According to SevenNet-l3i5+D3(BJ) (machine-learned potential), tetragonal PbCaZr₂O₆ (I-42m) has a formation energy from the elements of -2.9 eV/atom. Measurements on RuSb2 (Pnnm) find a formation enthalpy of -50.39 kJ/mol (powder, high-temperature direct synthesis calorimetry). According to PET-MAD-S 1.6 (machine-learned potential), marcasite-type ruthenium diantimonide has a formation energy from the elements of -0.3 eV/atom. At the MACE-MPA-0 (machine-learned potential) level, cubic Ba₄TiSn₃O₁₂ (Im-3m) shows a formation energy from the elements of -2.5 eV/atom. According to r²SCAN+rVV10, monoclinic ScCu₃In₂O₆ (C2/m) has a formation energy from the elements of -1.8 eV/atom. According to PET-OMAD-S (machine-learned potential), monoclinic ordered CdAs₀.₅P₁.₅ (C2) has a formation energy from the elements of -0.1 eV/atom. According to PET-OMat-S (machine-learned potential), cubic In₇Mo (Im-3m) (remark: not the ground state) has a formation energy from the elements of 0.3 eV/atom. At the SevenNet-0 (machine-learned potential) level, Na5ClBr4 (I4/mmm) shows a formation energy from the elements of -1.7 eV/atom. According to LDA, rhombohedral InVC₂ (R3m) (remark: doubtful: it includes the strain energy of another functional's geometry) has a formation energy from the elements of 0.7 eV/atom. According to r2SCAN, BaSrHfZrO6 (P2/m) has a formation energy from the elements of -3.6 eV/atom. At the SevenNet-l3i5 (machine-learned potential) level, orthorhombic SnSi₂Ge₃ (Pmn2₁) shows a formation energy from the elements of 0.0 eV/atom. At the r2SCAN level, Cd6SSe3Te2 (P3m1) shows a formation energy from the elements of -0.7 eV/atom. In experiments on HfC (Fm-3m), the formation enthalpy is -208 kJ/mol (fcc metal sublattice, 298 K). At the RPBE level, rock-salt HfC (Fm-3m) (remark: doubtful: it includes the strain energy of another functional's geometry) shows a formation energy from the elements of -1.0 eV/atom. At the r2SCAN level, orthorhombic ordered Sc₀.₆Ga₀.₂Al₀.₁In₀.₁N (Amm2) shows a formation energy from the elements of -1.4 eV/atom. According to MACE-MPA-0 (machine-learned potential), monoclinic ordered AlAs₀.₅Sb₀.₅ (Cm) has a formation energy from the elements of -0.3 eV/atom. According to rev-vdW-DF2, FeGaCl6 (R3) (remark: doubtful: the run may have ended in a false, metastable or unconverged electronic or spin state) has a formation energy from the elements of -1.0 eV/atom. At the r2SCAN level, monoclinic ordered Sn₀.₅Ge₀.₅O₂ (P2) shows a formation energy from the elements of -1.6 eV/atom.